| Compound | Space group | Method | Largest atom-resolved magnetic moment [μ_B] | net magnetization [T] | Magnetic energy difference ΔE = E$_{other}$ − E$_{FM}$ (lowest-energy other order) [meV per magnetic atom] | lab value |
|---|---|---|---|---|---|---|
| ScFeO$_3$ | Pm-3m | r2SCAN+U | 3.81 | 0.00 | -308 | ScFeO3 (R3c): ordered moment 3.71 μB (for Fe, roughly, at 5 K) |